DFT results

With HSEsol, we obtain for Hg2CaBaO4 (R-3m) a formation energy of -1.71 eV per atom.
With r2SCAN, we obtain for CeCoSiH (P4/nmm) a formation energy of -0.68 eV per atom.
With r2SCAN, we obtain for Ga8Cu3Lu3 (Immm) a formation energy of -0.47 eV per atom.
With r2SCAN+rVV10, we obtain for gamma-FeO(OH) (Cmc21) a formation energy of -1.45 eV per atom. Measurements on it find a formation enthalpy of -549.6 kJ/mol (at 298 K, by acid-solution calorimetry).